DFT results

Calculations on Co6ZnGeC2 (P4/mmm) (+1.6% biaxial strain in the (001) plane) with PBEsol (remark: doubtful) yield an average DOS within approximately ±0.2 eV of the Fermi level of 0.616 states/eV per atom.

Calculations on ZnO (P4/nmm) with LDA (remark: doubtful) yield an average DOS within approximately ±0.2 eV of the Fermi level of 0.054 states/eV per atom.

With PBE, we obtain for RuIrNiCu (Pmm2) (ε_[100] = -1.5%, uniaxial) an average DOS within approximately ±0.2 eV of the Fermi level of 1.011 states/eV per atom, a mean Fermi velocity ⟨v$_F$⟩ of 3.006 10⁵ m/s and a ΔE vs. the undeformed cell of 3.604 meV atom⁻¹.

With PBE, we obtain for Ru$_4$CoPtNi$_2$ (P4/mmm) an average DOS within approximately ±0.2 eV of the Fermi level of 1.325 states/eV per atom, a spin polarization near E$_F$ of -5.82 % and a maximum local spin moment of 1.340 μB.

Calculations on LaB$_6$ (Pm-3m) with revTPSS yield an average DOS within approximately ±0.2 eV of the Fermi level of 0.125 states/eV per atom.

With LDA, we obtain for ScCrH$_2$ (Pmmm) an average DOS within approximately ±0.2 eV of the Fermi level of 0.424 states/eV per atom, a mean Fermi velocity ⟨v$_F$⟩ of 3.258 10⁵ m/s, a spin polarization near E$_F$ of -12.27 % and a maximum local spin moment of 2.528 μB.

With revPBE, we obtain for ZrTi$_2$VSi$_4$ (Pmmm) (at a pressure of 12 GPa) an average DOS within approximately ±0.2 eV of the Fermi level of 0.575 states/eV per atom.

Calculations on Zr2CN (R-3m) (-1.5% biaxial strain in the (0001) plane) with r2SCAN yield an average DOS within approximately ±0.2 eV of the Fermi level of 0.239 states/eV per atom and a mean Fermi velocity ⟨v$_F$⟩ of 8.588 10⁵ m/s.

Calculations on TaAg$_2$ (I4/mmm) (at a pressure of 9 GPa) with AM05 yield an average DOS within approximately ±0.2 eV of the Fermi level of 0.628 states/eV per atom and a mean Fermi velocity ⟨v$_F$⟩ of 6.356 10⁵ m/s.

With rev-vdW-DF2, we obtain for Au$_4$N$_3$Br$_2$Cl (C2) (ε_[100] = -3%, uniaxial) an average DOS within approximately ±0.2 eV of the Fermi level of 0.192 states/eV per atom.

Calculations on ZrWGa$_6$ (C2/m) (-2% (010) biaxial strain) with PBE yield an average DOS within approximately ±0.2 eV of the Fermi level of 0.409 states/eV per atom, a ΔE vs. the undeformed cell of 9.164 meV atom⁻¹ and an average in-plane stress (tensile positive) of -4.377 GPa.

Calculations on Ba$_2$MnNiO$_6$ (P4/mmm) with PBE yield an average DOS within approximately ±0.2 eV of the Fermi level of 0.978 states/eV per atom, a spin polarization near E$_F$ of -0.22 % and a maximum local spin moment of 2.378 μB.

Calculations on Ir$_2$PtPdSi$_4$ (Pm) (+1.6% (001) biaxial strain) with r2SCAN yield an average DOS within approximately ±0.2 eV of the Fermi level of 0.151 states/eV per atom, a ΔE vs. the undeformed cell of 8.080 meV atom⁻¹ and an average in-plane stress (tensile positive) of 5.378 GPa.

As measured, PrAlGe (I41md) has an ordered moment of 2.29 μB (for Pr, at 1.6 K, by neutron diffraction, on a powder). Calculations on PrAlGe (I4$_1$md) with r2SCAN yield an average DOS within approximately ±0.2 eV of the Fermi level of 0.914 states/eV per atom, a spin polarization near E$_F$ of 70.46 % and a maximum local spin moment of 2.027 μB.

With MS2, we obtain for ordered Zr$_{0.5}$Ti$_{0.5}$Si$_2$ (F222) (+1.6% (010) biaxial strain) an average DOS within approximately ±0.2 eV of the Fermi level of 0.344 states/eV per atom, a ΔE vs. the undeformed cell of 9.637 meV atom⁻¹ and an average in-plane stress (tensile positive) of 6.166 GPa.

With r2SCAN, we obtain for BaCd$_2$S$_3$ (Cmmm) (at a pressure of 4 GPa) an average DOS within approximately ±0.2 eV of the Fermi level of 0.054 states/eV per atom.

Calculations on Nb$_2$Ru$_4$CuAl$_3$ (Amm2) (-1.6% (010) biaxial strain) with LDA yield an average DOS within approximately ±0.2 eV of the Fermi level of 0.546 states/eV per atom, a ΔE vs. the undeformed cell of 8.285 meV atom⁻¹ and an average in-plane stress (tensile positive) of -6.168 GPa.

With r²SCAN+D3(BJ)-ATM, we obtain for Ta2Nb3P5 (R-3m) (remark: doubtful) an average DOS within approximately ±0.2 eV of the Fermi level of 0.654 states/eV per atom.

With PBEsol, we obtain for Nb$_2$CS (Pmc2$_1$) (at a pressure of 4.5 GPa) an average DOS within approximately ±0.2 eV of the Fermi level of 0.267 states/eV per atom.

Calculations on Ru6GeSn (R-3m) with LDA yield an average DOS within approximately ±0.2 eV of the Fermi level of 1.448 states/eV per atom, a spin polarization near E$_F$ of 4.20 % and a maximum local spin moment of 0.341 μB.

Calculations on WPBr (P-6m2) (at the lattice parameters of WPCl) with LDA yield an average DOS within approximately ±0.2 eV of the Fermi level of 0.752 states/eV per atom.

Calculations on CaLaTi$_2$O$_6$ (Fm-3m) (at the lattice parameters of CaLaRu$_2$O$_6$) with r2SCAN yield an average DOS within approximately ±0.2 eV of the Fermi level of 0.267 states/eV per atom.

Calculations on Rh$_3$Pb$_2$S$_2$ (R-3m) with LDA yield an average DOS within approximately ±0.2 eV of the Fermi level of 0.503 states/eV per atom.

With PBEsol, we obtain for HfAl (P-6m2) an average DOS within approximately ±0.2 eV of the Fermi level of 1.060 states/eV per atom and a mean Fermi velocity ⟨v$_F$⟩ of 3.814 10⁵ m/s.